Simulation summary

PBEsol gives Ce2YO3 (P-3m1) a unit-cell edge length a of 3.419 Å and a cell length c of 8.525 Å.
When Ca3GeO (Imma) is measured, a = 6.69, b = 9.45, c = 6.69 Å (powder X-ray diffraction, on the paper's own axes). PBEsol predicts that Ca3GeO (Imma) has a unit-cell edge length a of 6.600 Å, a unit cell dimension b of 9.334 Å, a cell length c of 6.624 Å, a ρ of 3.400 g/cm3, a mean distance to the closest neighbouring atom of 2.489 Å and an average distance d_avg from Ge to the 12 nearest atoms of 3.307 Å.